Calculated properties

compound, symmetry, system, theory, calculated VBM–CBM gap [eV], experimental value
Sr₂RuMnO₆, "P4/mbm, #127", -, r2SCAN, 0.00, -
K2MnCl4Br2, I4/mmm, "+2.4% uniaxial strain along [001], other dimensions held", PBEsol+DMFT, 1.46, -
TiPtTe₄, "P2/m, #10", at 4 gigapascals, r2SCAN+D3(BJ), 0.00, -
BaCaBiBr, "R3̄m, #166", uniaxial strain ε = -3% along [11̄00], rSCAN, 2.01, -
SrMgAg2In2, P-3m1, -, HSE06, 0.00, -
Ca₂Nb₂O₇, "C2/m, #12", (001) in-plane biaxial strain of -1%, r2SCAN, 4.56, unstrained Ca2Nb2O7 (phase not stated): band gap 4.3 eV (powder)
1T-SnSe₂, "P3̄m1, #164", -, GW (G0W0@PBE), 1.20, "band gap 1.21 eV (300 K, piezoreflectance)"
Lu₄SbSe₃, "I4/mmm, #139", -, r2SCAN, 0.00, -
ZnCd2S2Se, I4mm, -, vdW-DF3-opt2, 0.00, -
Al₄B₂N₂As₃P, "P1, #1", -, evGW0@r2SCAN, 1.06, -
Ni₃Ga, "I4/mmm, #139", uniaxial strain ε = +0.75% along [110], HSE06, 0.00, "unstrained Ni3Ga (Cu3Au type, Pm-3m): band gap 0 eV (a metal, no gap)"
BaCu, Pnma, -, WC, 0.00, -
LaCuF6, R-3m, -, HSE06, 3.40, -
Sc₂FeCo₃, "R3̄m, #166", (0001) in-plane biaxial strain of +1.6%, WC, 0.00, -
ilmenite CdSnO₃, -, uniaxial strain ε = -1% along [112̄0], HSE06, 2.85, "unstrained CdSnO3 (ilmenite, R-3): band gap 3.07 eV"
Nb₂VSiGe₅, "C2, #5", -, LAK, 0.00, -
AgCdAlTe₃, "Cm, #8", (001) in-plane biaxial strain of -0.8%, GW (G0W0@HSE06), 1.61, -
BaHg₂, "Imma, #74", -, WC, 0.00, -
Ag₃SO₄F, "P4̄3m, #215", (001) in-plane biaxial strain of -1.2%, HSE06, 2.59, -
ZnMgSe₂, "Pmc2₁, #26", -, r2SCAN0, 3.97, -
LaIr₂Zn₂, "I4/mmm, #139", shear strain of +5.4% between the [100] and [001] directions, HISS, 0.00, -
LaCeCu₂Ge₂, "P6̄m2, #187", cell parameters taken from LaCeCu₂Si₂, HSE12s, 0.00, -
Nb5Se4, I4/m, on the lattice of Hf5Se4, HSE06, 0.00, "unstrained Nb5Se4 (I4/m): band gap 0 eV (a metal, no gap)"
alpha-quartz GeO₂, -, -, DD-r2SCANH, 7.45, "band gap 6.6 eV (hexagonal, quartz type)"
Ag2CoSnS4, I-4, "+1% biaxial strain in the (001) plane, other dimensions held", PBEsol+DMFT, 0.99, -
PbCd₂SSe₂, "P3m1, #156", -, r2SCANh, 0.90, -
Mg₂SnSiN₄, "I4̄, #82", "(001)-plane biaxial strain: -4.5%, cell clamped out of plane", PBEsol+D3, 2.75, -
Li2AgSb, Amm2, on the lattice of In2AgSb, HSE06, 0.00, -
Ge₆S₂SeTe₃, "C2/m, #12", -, HSE06, 0.49, -
MoCu₂B₄, "Immm, #71", uniaxial strain ε = +2.25% along [010], rMS-RPBEl, 0.00, -
TlNbF₈, "Amm2, #38", -, GW (G0W0@r2SCAN), 4.05, -
LaPtAl, C2/m, on the lattice of LaNiAl, AM05, 0.00, -